Computed values

Formula & Symmetry & System & measured & Theory & Remark & Calculated electronic band gap [eV] \\
\hline
Zn2SiO4 & R-3 & - & band gap = 5.4 eV (willemite) & r²SCAN+D4 & - & 3.5 \\
inverse spinel In$_{2}$MgS$_{4}$ & Imma & on the r2SCAN structure & - & evGW0 & - & 2.4 \\
cubic SnBaO$_{3}$ & - & - & band gap = 2.99 eV (cubic perovskite, single crystal, 297 K, indirect, optical transmission) & r²SCAN0 & - & 4.1 \\
β-AgI & - & on the r2SCAN+rVV10 structure & band gap = 2.8 eV (wurtzite, 300 K) & HSE06 & - & 2.5 \\
rhombohedral Ni$_{3}$TeO$_{6}$ & R3 & on the r2SCAN+U structure & band gap = 2.6 eV (single crystal, optical transmittance) & r²SCANh & - & 3.0 \\
RbSb & P212121 & - & band gap = 0.88 eV & vdW-DF2 & - & 0.5 \\
monoclinic H$_{3}$PO$_{4}$ & P2$_{1}$/c & - & - & rev-vdW-DF2 & - & 5.8 \\
CsHoZnTe3 & Cmcm & on the r2SCAN+rVV10 structure & band gap = 2.12 eV (orthorhombic, approximate) & HISS & 4f levels left out & 2.3 \\
monoclinic Li$_{6}$Rb$_{5}$B$_{11}$O$_{22}$ & C2 & on the r2SCAN structure & - & QSGW with the vertex & - & 9.3 \\
cubic Eu$_{3}$S$_{4}$ & I-43d & on the r2SCAN structure & optical gap = 1.7 eV (Th3P4 type, optical absorption edge) & HSE06 & - & 0.0 \\
Tm2CdS4 & Fd-3m & - & optical gap = 2.4 eV (spinel, approximate, optical absorption) & optB86b-vdW & 4f levels left out & 1.1 \\
delta-Er$_{2}$S$_{3}$ & P2$_{1}$/m & on the r2SCAN structure & band gap = 2.58 eV (monoclinic, single crystal) & G₀W₀@r²SCAN & 4f levels left out & 2.9 \\